Computed values

PbSi4C (space group Imm2), -3.6% uniaxial strain along [010] / PET-OMat-S (machine-learned potential) (remark: without LO-TO splitting) / highest-frequency Γ mode without LO–TO splitting 553 cm⁻¹
ZrS2 (space group R-3m), -1.5% biaxial strain parallel to (0001) / r2SCAN0 / calculated band-gap energy 2.44 eV; vs measured: unstrained ZrS2 (1T octahedral layered, P-3m1): band gap 1.68 eV
La2PdIrGa4 (space group Amm2) / PBEsol / volume 19.6 Å³ per atom
Ga2AlAsSeS2 (space group Cm) / TASK (remark: doubtful) / hole eff. mass (directional harmonic avg.) 0.708 m_e
Ba2GeO4 (space group Ama2) / r2SCAN / softest optical mode frequency at q = 0 (negative if unstable) 54.19 cm⁻¹ / ε∞ (isotropic average) 3.344 / n_avg (long-wavelength limit, mean over directions) 1.829; vs measured: Ba2GeO4 (orthorhombic, Pnma): refractive index 1.83 (at 589 nm, least principal value)
Rb2NaRhI4Br2 (space group C2/m) / r2SCAN / nearest-neighbor distance averaged over Br atoms 2.522 angstrom / nearest-neighbor distance averaged over I atoms 2.714 angstrom
Ta3NbV2N6 (space group P-6) / r2SCAN+SOC / electronic DOS in a window of about ±0.4 eV centered on the Fermi energy 0.227 states/eV per atom
BeZnGe2As4 (space group I-4) / SevenNet-l3i5+D3(BJ) (machine-learned potential) / elastic constant C44 32.01 GPa / VRH Poisson's ratio 0.346 / polycrystalline P-wave velocity 4.599 km/s / polycrystalline shear wave velocity 2.230 km/s / Debye temperature (elastic) 270.2 K
Y2AuCuGe2 (space group P3m1) / PBEsol / VRH Poisson's ratio 0.263 / polycrystalline P-wave velocity 4.615 km/s / polycrystalline shear wave velocity 2.616 km/s / Debye temperature (elastic) 322.8 K
ZrPtGa (space group P63/mmc) / PBEsol / volume 16.8 Å³ per atom
Cs4TeHI (space group I4mm) / PBEsol+D3(BJ) / ΔHf -1.07 eV/atom
ZrTaNb (space group P3m1) / PBEsol / Debye temperature (elastic) 234.2 K